Benchmark for full-Heusler TaRu2Al

Lattice constant a: calculated: GGA-PBEsol 6.121 Å; r²SCAN 6.146 Å; GGA-PBE 6.183 Å | expt.: 6.13 Å (powder X-ray diffraction)